DFT results

Calculations on Be2NpI8 [C2/m] with r²SCAN+rVV10 yield a volume per atom of 38.0 Å³/atom. Calculations on CaZnGa3 [I4mm] with r2SCAN yield a volume per atom of 19.1 Å³/atom. Calculations on RbMoH2Cl8 [P-1] with r²SCAN+U+rVV10 yield a volume per atom of 25.6 Å³/atom. Calculations on HfPd4Zn2Ga [P4/mmm, #123] with r2SCAN yield a volume per atom of 15.1 Å³/atom. With r2SCAN, we obtain for HfMn6Si6 [P6/mmm, #191] a volume per atom of 12.9 Å³/atom. With r2SCAN, we obtain for CeFeSi [P4/nmm, #129] a volume per atom of 18.9 Å³/atom. With r2SCAN, we obtain for Ba6RhPdIn [P312, #149] a volume per atom of 48.4 Å³/atom. With r2SCAN, we obtain for Sc4ZrAl [Cmmm, #65] a volume per atom of 22.5 Å³/atom. Calculations on Cs2VI2Cl4 [Immm, #71] with r²SCAN+U+rVV10 yield a volume per atom of 32.8 Å³/atom. With r2SCAN, we obtain for Pt5Cu2In [Pbam, #55] a volume per atom of 14.9 Å³/atom. With r2SCAN, we obtain for LaNiAgSn2 [P4/nmm] a volume per atom of 22.1 Å³/atom. With r2SCAN, we obtain for ScTa2Ru5B2 [Cmmm, #65] a volume per atom of 13.4 Å³/atom. Calculations on Ca3Ag2Sn2P4 [P-3m1, #164] with r²SCAN+rVV10 yield a volume per atom of 23.4 Å³/atom. Calculations on Sr2SnBi2 [P4/mbm, #127] with r²SCAN+rVV10 yield a volume per atom of 34.2 Å³/atom. With r2SCAN, we obtain for CaNi3Ge2 [P63/mmc, #194] a volume per atom of 15.5 Å³/atom. Calculations on ZrIrPdGa [I-4m2, #119] with r2SCAN yield a volume per atom of 16.0 Å³/atom. Calculations on Ti3SnB [Pm-3m] with r2SCAN yield a volume per atom of 15.9 Å³/atom. Calculations on KNa2BiBr6 [R3] with r²SCAN+rVV10 yield a volume per atom of 32.8 Å³/atom. With r2SCAN, we obtain for Ba2Pt5B4 [C2/m, #12] a volume per atom of 16.2 Å³/atom. Calculations on K6InP3 [P1, #1] with r²SCAN+rVV10 yield a volume per atom of 31.9 Å³/atom. With r2SCAN, we obtain for Li3CuO2 [Ibam, #72] a volume per atom of 9.1 Å³/atom. Calculations on Gd2RhAu [Amm2] with r2SCAN yield a volume per atom of 23.0 Å³/atom. With r2SCAN, we obtain for Y6Pd5Pt [Cmmm] a volume per atom of 21.4 Å³/atom. With r2SCAN, we obtain for La5Cu [C2/m, #12] a volume per atom of 33.5 Å³/atom. With r2SCAN, we obtain for Y2CoGa [P4/mmm, #123] a volume per atom of 21.4 Å³/atom. With r2SCAN, we obtain for YRuIn5 [P4/mmm, #123] a volume per atom of 22.9 Å³/atom. Calculations on Ca3RhBi2 [Pnma] with r²SCAN+rVV10 yield a volume per atom of 28.4 Å³/atom. Calculations on Rb2CuV2O4(PO4)2 [P21/c, #14] with r2SCAN yield a volume per atom of 14.2 Å³/atom. When it is measured, the volume is 14.08 Å³/atom (100 K, diffraction). Calculations on Rb2ReI2Cl4 [C2/m, #12] with r²SCAN+rVV10 yield a volume per atom of 31.8 Å³/atom. Calculations on La2Rh2CuGe3 [Amm2] with r2SCAN yield a volume per atom of 19.8 Å³/atom. Calculations on C12H14N4O6 [P-1, #2] with r²SCAN+rVV10 yield a volume per atom of 9.1 Å³/atom. Calculations on Rb6I2Cl3 [C2/m, #12] with r²SCAN+rVV10 yield a volume per atom of 44.5 Å³/atom.